We ran HSE06 on Ga4GeSb2Te in I-4 and found that its computed least direct gap is 0.99 eV and its computed band gap with spin-orbit coupling is 0.78 eV. When Hg4BeSe5 in I-4 is calculated with r²SCANh, the computed least direct gap is 0.60 eV, the density is 7.65 g/cm³ and the energy above competing phases is 20 meV/atom. We ran HSE06 on Tl<sub>2</sub>GeSe<sub>3</sub> in No. 2 and found that its computed least direct gap is 1.78 eV and its computed band gap with spin-orbit coupling is 1.54 eV. In experiments on it, the band gap is 1.7 eV (triclinic). When perovskite ScRhO<sub>3</sub> is calculated with HSE06, the computed least direct gap is 2.88 eV. We ran HSE06 on CuGa(SO<sub>4</sub>)<sub>2</sub> in No. 12 and found that its computed least direct gap is 4.29 eV, its computed band gap with spin-orbit coupling is 4.10 eV, its density is 3.32 g/cm³ and its energy above competing phases is 21 meV/atom. When Ti<sub>2</sub>SnO<sub>6</sub> (titanium tin oxide) in No. 136 is calculated with HSE06, the computed least direct gap is 3.27 eV and the computed band gap with spin-orbit coupling is 3.27 eV. When Bi<sub>2</sub>Al<sub>4</sub>O<sub>9</sub> (bismuth aluminum oxide) in No. 55 is calculated with HSE06, the computed least direct gap is 4.19 eV, the computed band gap with spin-orbit coupling is 4.02 eV, the density is 6.21 g/cm³ and the energy above competing phases is -27 meV/atom. When it is measured, the density is 6220 kg/m³. When YZnAsO in No. 129 is calculated with HSE06, the computed least direct gap is 1.81 eV, the computed band gap with spin-orbit coupling is 1.71 eV, the density is 5.89 g/cm³ and the energy above competing phases is -15 meV/atom. Experimentally, it has a band gap of 1.9 eV (optical).